Simulation summary

* Hf3SnO8 (I-42m): r²SCAN total (electronic + ionic) dielectric constant 92.9 [experiment: Hf3SnO8 (alloy, Pbcn): static permittivity 13 (dielectric measurement)]
* triclinic Li2ZnSnS3Se (P1, no. 1): GGA-PBEsol total (electronic + ionic) dielectric constant 8.3
* rhombohedral GaAlN2 (R3m, no. 160), under biaxial strain of -1% in the (10-10) plane: GGA-PBEsol total (electronic + ionic) dielectric constant 9.3
* monoclinic CsKAg2O4 (C2, no. 5), -3% biaxial (001) strain at constant perpendicular cell length: r²SCAN total (electronic + ionic) dielectric constant 6.4
* Pb3CdSe4 (C2/m): GGA-PBEsol (remark: doubtful) total (electronic + ionic) dielectric constant 90.2
* trigonal KInSe2 (P-3m1, no. 164), fixed KScSe2 cell: r²SCAN total (electronic + ionic) dielectric constant 12.6
* trigonal ScF3 (P-3m1, no. 164): r²SCAN total (electronic + ionic) dielectric constant 17.7
* tetragonal YSbO4 (I4_1/amd, no. 141): GGA-PBEsol total (electronic + ionic) dielectric constant 12.3